Computed values

Compound	Space group	System	observed	Method	Result
iron lanthanum bismuth oxide (FeLa2BiO6)	No. 148	-	-	DFT (r2SCAN)	largest spin moment on one atom 4.089 μB
SrCaZrMnO6	No. 47	-	-	DFT-PBEsol	largest spin moment on one atom 2.651 μB
NaCr4Mn3O12	Im-3	-	-	DFT (r2SCAN)	largest spin moment on one atom 3.820 μB
strontium hafnium manganese oxide (Sr4HfMn3O12)	No. 65	-	-	DFT (r2SCAN)	largest spin moment on one atom 2.860 μB
lanthanum nickel oxide (La2NiO4)	No. 69	[110], [001] shear strain component = +3%	unstrained La2NiO4 (P42/ncm): ordered moment 1.7 μB (for Ni, roughly)	DFT (r2SCAN)	largest spin moment on one atom 1.505 μB
Ni3AlB6O15	R3	-	-	PBE+U	largest spin moment on one atom 1.470 μB
KNaNiF4	I4mm	+1% uniaxial strain along [110]	-	PW91	largest spin moment on one atom 1.689 μB
cesium iron rhodium fluoride (CsFeRhF6)	No. 74	-	-	PBE+U	largest spin moment on one atom 3.790 μB
TiVP4O14	P1	+1% biaxial strain in the (001) plane	-	DFT-PBE	largest spin moment on one atom 0.792 μB; energy relative to the unstrained cell 0.911 meV/atom; mean in-plane stress, positive in tension 1.063 GPa
GeCrTe3	-	sheet, biaxial strain ε∥ = +1.6%	-	DFT-PBEsol	largest spin moment on one atom 3.010 μB; energy relative to the unstrained cell 4.572 meV/atom; mean in-plane stress, positive in tension 1.154 N/m
manganese gallium oxide (Mn6GaO8)	No. 166	-	-	DFT (r2SCAN)	largest spin moment on one atom 4.390 μB
Fe-Co compound Fe4Co3	No. 146	external pressure of 10 GPa	-	DFT-PBE	largest spin moment on one atom 2.435 μB